Computed values

## COTi2 (R-3m)
r2SCAN meta-GGA results
net spin moment: 0.00 μ_B/atom

## Mg2RhH7 (R-3m)
r2SCAN meta-GGA results
net spin moment: 0.00 μ_B/atom

## calcium scandium silicate garnet
r2SCAN meta-GGA results
volume: 11.5 Å³/atom
observed: volume = 11.40 Å³/atom (diffraction)

## F2NaO2Ta (Pnc2)
r2SCAN meta-GGA results
net spin moment: 0.00 μ_B/atom